DFT results

According to r2SCAN, ordered Ba₀.₅Ca₀.₅TiO₃ (Fm3̄m, cubic) (remark: doubtful) has a hole eff. mass (directional harmonic avg.) of 1.174 m_e.
According to r2SCAN+rVV10, ordered In₀.₇₅Ga₀.₂₅Te₀.₅Se₀.₅ (P3m1, trigonal) (-1.5% [11̄00] uniaxial strain) (remark: without LO-TO splitting) has a top zone-centre optical mode of 253 1/cm.
At the PBEsol level, B11 TiAg (P4/nmm, tetragonal) (-0.75% [100] uniaxial strain) shows a lattice parameter c of 8.069 angstrom, a volumetric mass density of 7.828 g/cc, an average nearest-neighbor distance of 2.807 angstrom, a minimum distance from Ti to its nearest neighbors of 2.763 angstrom, a largest Ti–ligand distance in the first coordination shell of 2.894 angstrom and a mean ε_trans of 0.206 %. As measured, unstrained TiAg (γCuTi type (B11), P4/nmm) has a = 2.9, c = 8.15 Å (converted to the accepted unit cell).
According to MACE-MPA-0 (machine-learned potential), ordered ZnS₀.₂Te₀.₈ (R3m, rhombohedral) has a Voigt–Reuss–Hill shear modulus of 20.54 GPa, an aggregate Young's modulus Y (VRH) of 53.69 GPa, a single-crystal elastic constant C11 of 77.47 GPa, a single-crystal elastic constant C12 of 33.68 GPa, a single-crystal elastic constant C13 of 25.96 GPa and a single-crystal elastic constant C33 of 91.67 GPa.
At the MACE-MPA-0 (machine-learned potential) level, La₂CrFeO₆ (R3̄, rhombohedral) shows a volume of 12.4 Å³ per atom.
According to r2SCAN, KCr₂Ir₂O₈ (C2/m, monoclinic) has a maximum local spin moment of 2.730 μ_B.
At the WC level, LiCrRu2 (Fm-3m) (+1% biaxial strain in the (001) plane) shows an electronic DOS in a window of about ±0.2 eV centered on the Fermi energy of 0.820 states/eV per atom and an average electron speed at the Fermi level of 3.435 10⁵ m/s.
According to r2SCAN+rVV10, ordered Sn₀.₅Ge₀.₅S₀.₂₅Se₀.₇₅ (Pm, monoclinic) (+1.5% equibiaxial strain in (001)) has a hole eff. mass (directional harmonic avg.) of 0.769 m_e, a strain energy of 2.774 meV atom⁻¹ and a mean in-plane stress σ∥ (positive = tensile) of 1.150 GPa.
According to PBE+D3(BJ), CuInBr₄ (C2/m, monoclinic) has an avg. NN distance at the In site (6 neighbors) of 2.719 angstrom.
According to GLLB-SC, hexagonal ZnSe (+1.5% equibiaxial strain in (0001)) has a me* of 0.11 m_e. Experimentally, unstrained ZnSe (F-43m) has an electron mass of 0.134 m_e (conduction band edge).
At the PET-OMat-S (machine-learned potential) level, Ga2NP (P3m1) (P3m1 order with 38% unlike pairs) shows a volume of 16.1 Å³ per atom.
According to PBE, tetragonal SrHfO3 (I4/mcm) (+1.5% biaxial strain in the (001) plane) has a mean in-plane stress σ∥ (positive = tensile) of 4.261 GPa.
At the PBEsol level, Lu₂CH₂ (I4̄m2, tetragonal) (cell parameters taken from Y₂CH₂) (remark: doubtful: the k-points may have missed a band edge, or a crossing of bands) shows a me* of 1.95 m_e.
According to r2SCAN, BAlN₂ (P4̄m2, tetragonal) (-0.5% equibiaxial strain in (001)) has a calculated band gap of 3.65 eV.
According to r2SCAN+rVV10, PbTeO₃ (P2₁/m, monoclinic) has a volume of 17.0 Å³ per atom. As measured, PbTeO3 (C2/c) has a volume of 17.79 Å³/atom (diffraction).
According to PBE+U, V₃C₂F (P4̄m2, tetragonal) has a magnetic moment of 1.00 μB per atom.
At the MACE-MPA-0 (machine-learned potential) level, ordered PtS₀.₅Se₀.₅ (P6̄m2, hexagonal) (remark: without LO-TO splitting) shows a top zone-centre optical mode of 151 1/cm.
At the LAK level, AlB₅N₆ (Amm2, orthorhombic) (at 4.5 GPa) (remark: doubtful) shows a hole eff. mass (directional harmonic avg.) of 1.141 m_e.
According to RPBE, LaAgCoGe₂ (I4̄m2, tetragonal) has an electronic DOS in a window of about ±0.2 eV centered on the Fermi energy of 0.682 states/eV per atom, a DOS spin polarization near EF of -44.91 % and a maximum local spin moment of 1.247 μ_B.
At the PBEsol level, ordered Na₀.₅Li₀.₅Ta₀.₅Nb₀.₅O₃ (R3, rhombohedral) shows a volumetric mass density of 5.869 g/cc, an average nearest-neighbor distance of 1.975 angstrom, a lattice parameter a of 5.336 angstrom, a lattice parameter c of 13.76 angstrom and an avg. NN distance at the Na site (12 neighbors) of 2.762 angstrom.
According to PBEsol, Mo₃C₂Si (P6₃/mmc, hexagonal) has a single-crystal elastic constant C33 of 397.8 GPa and a single-crystal elastic constant C44 of 166.0 GPa.
At the PBE level, RuFeNiAl (F4̄3m, cubic) (+0.8% [111] uniaxial strain) shows a lattice parameter a of 5.889 angstrom, a volumetric mass density of 7.889 g/cc, an average nearest-neighbor distance of 2.544 angstrom, a minimum distance from Al to its nearest neighbors of 2.543 angstrom, a largest Al–ligand distance in the first coordination shell of 2.571 angstrom and a mean ε_trans of -0.188 %.
At the PBEsol level, NbWVSi₆ (Fmm2, orthorhombic) shows a volume of 13.5 Å³ per atom.
At the LDA level, ordered Sc₀.₅Al₀.₅N (P4/mmm, tetragonal) shows a compression modulus of 239 GPa.